Simulation summary

calcium metagermanate perovskite (Pnma) by DFT (r2SCAN) -> calculated band gap 2.88 eV
Li2MnBr4 (Cmmm), Cd substituting for Li, 1 in 8 by DFT (r2SCAN) (remark: doubtful) -> calculated gap between filled and empty levels 0.359 eV
Ga6PAs5 (C2), (100) surface, 11.9 Å film by DFT-PBEsol -> calculated band gap 0.85 eV
germanium diarsenide (Pbam), two-dimensional (2D) nanosheet, 2 layers by HSEsol -> calculated smallest direct gap 1.334 eV [experiment: bulk GeAs2 (Pbam): band gap = 1.06 eV]
AlCu₂Ni (R3m), (112̄0) surface, 5.2 Å film by EAM (force field) -> surface energy 1.58 J/m²
Cd₃SSe₂ (P3m1), Ga incorporated on the Cd sublattice (site 3 of 6), 1 in 18 by PET-OMat-S (machine-learned potential) -> substitution energy 0.37 eV
GeSi3 (Pmmn), neutral Si-on-Ge antisite, 32-atom cell, Si-rich by r²SCAN+rVV10 -> formation energy 0.01 eV
CdK₂S₄Sn (C2), (100) surface, 7.1 Å film by hybrid DFT (HSE06) -> electron affinity 3.31 eV